Computed values

Calculations on GaInNSb (space group Pmc21) (-1% uniaxial strain along [001]) with DFT-PBEsol yield a V/N of 20.9 Å^3/atom.
Calculations on ordered In0.5Ga0.5Sb (space group P3m1) with LAK yield a V/N of 34.1 Å^3/atom.
With DFT (LDA), we obtain for iodine trifluoride (IF3) (space group Cmc21) (remark: doubtful) a V/N of 15.6 Å^3/atom.
With DFT-r2SCAN, we obtain for Pt2Pd3Ge2Sn3 (space group P3m1) (at 6 GPa) a V/N of 19.1 Å^3/atom.
Calculations on Sr2Nb2O7 (space group Cmc21) with DFT-PBEsol yield a V/N of 13.7 Å^3/atom. As measured, Sr2Nb2O7 (Cmc21) has a volume of 13.58 Å³/atom (diffraction).
With CHGNet 0.3.0 (machine-learned potential), we obtain for double perovskite Ba2MgWO6 (space group Fm-3m) (-0.8% biaxial strain in the (001) plane) a V/N of 13.8 Å^3/atom. Measurements on unstrained Ba2MgWO6 (Fm-3m) find a volume of 13.32 Å³/atom (diffraction).
With DFT-r2SCAN, we obtain for In2PAs (space group P-4m2) a V/N of 27.1 Å^3/atom.
Calculations on hexagonal divanadium nitride with PET-OMAD-S (machine-learned potential) yield a V/N of 10.2 Å^3/atom.
Calculations on Ru3SiGe4 (space group P3m1) with DFT-PBEsol yield a V/N of 17.5 Å^3/atom.
Calculations on VN (space group P63/mmc) with DFT-PBE yield a V/N of 8.7 Å^3/atom. In the lab, VN (Fm-3m) shows a volume of 8.82 Å³/atom (293 K, diffraction).
With r²SCAN+D3(BJ), we obtain for H2SeO3 (space group P1) a V/N of 10.6 Å^3/atom.
With DFT-r2SCAN, we obtain for B13Ge2 (space group R-3m) a V/N of 9.3 Å^3/atom.